Calculated properties

In experiments on TiO2 (P42/mnm), the ionisation energy is 7.36 eV (single crystal, (001) face, photoelectron spectroscopy). At the DFT-LDA level, the (0 0 1) face of TiO2-II in Pbcn (9.8 Å thick film) shows an ionization energy of 7.25 eV.
In the lab, Na3Sb (hexagonal, P63/mmc) shows an electron affinity of 2.5 eV (n-type). At the DFT-LDA level, the (0001) face of Na3As-type Na3Sb (9.5 Å thick film) shows an electron affinity of 2.51 eV.
According to GLLB-SC, CaHCl in P63/mmc has a calculated smallest direct gap of 7.061 eV.
According to DFT (PBE), Cl replacing O (Cl_O) (next to 1 Ir and 2 Pt) in IrPtO4 in P-421m (1/16 substitution) has a substitution energy of 2.60 eV.